* BeTe (space group No. 36): PET-OMAD-S (machine-learned potential) Debye temperature (elastic) 329.5 K
* Li5AgSb2O8 (space group No. 81): PBEsol Debye temperature (elastic) 270.9 K
* IrGe (space group Pnma): PBEsol Debye temperature (elastic) 287.8 K; vs measured: Debye temperature 158 K (orthorhombic MnP-type, ceramic, calorimetric, low-temperature specific heat fit below 6 K)
* La2PtNiZn4 (space group No. 38): PBEsol Debye temperature (elastic) 228.9 K
* ordered Ga0.2Al0.8As (space group No. 44): PET-MAD-S 1.6 (machine-learned potential) Debye temperature (elastic) 367.4 K
* Hg3NBr3 (space group No. 6): AM05 Debye temperature (elastic) 117.5 K
* LuCoH6 (space group No. 166): GAM Debye temperature (elastic) 423.9 K
* Mg3AsClI2 (space group Pm): PET-OMAD-S+D3(BJ) (machine-learned potential) Debye temperature (elastic) 160.7 K